Compound & Space group & Method & Volume [Å³ per atom] & lab value \\
\hline
MgTi₂Sn & P4₂/mmc, no. 131 & r2SCAN & 19 & - \\
Mn2O3 & Ibca & r2SCAN+U & 11 & Mn2O3 (Ia-3): volume 10.44 Å³/atom (diffraction) \\
orthorhombic OsB₂ & - & PBE & 9 & volume 9.18 Å³/atom (diffraction) \\
FeB2 & P6/mmm & r2SCAN & 8 & volume 8.12 Å³/atom (diffraction) \\
BaSeO3 & P213 & PBE & 20 & - \\
NaFeO₂ & I4̄m2, no. 119 & r2SCAN+U & 16 & NaFeO2 (Pna21): volume 13.60 Å³/atom (diffraction) \\
ZrI2 & C2/m & r2SCAN+D3 & 33 & ZrI2 (P21/m): volume 31.61 Å³/atom (diffraction) \\
I2O5 & P21/c & r2SCAN & 16 & - \\
BI₃ & P6₃/m, no. 176 & r2SCAN & 43 & volume 38.48 Å³/atom (diffraction) \\
ZnGa4TcTe8 & P-4 & r2SCAN+rVV10 & 31 & - \\
Ba2AuAs & Fm-3m & PBE & 32 & - \\
NiMn₂F₆ & P2, no. 3 & r2SCAN+U & 12 & - \\
CoS & F4̄3m, no. 216 & r2SCAN & 18 & CoS (P63/mmc): volume 12.66 Å³/atom (diffraction) \\
GdMg₂Au₃ & P3̄m1, no. 164 & r2SCAN & 20 & - \\
Sr₃MgCoO₆ & R3̄c, no. 167 & r2SCAN+U & 13 & - \\
SrCaCu & P21/m & r2SCAN & 34 & - \\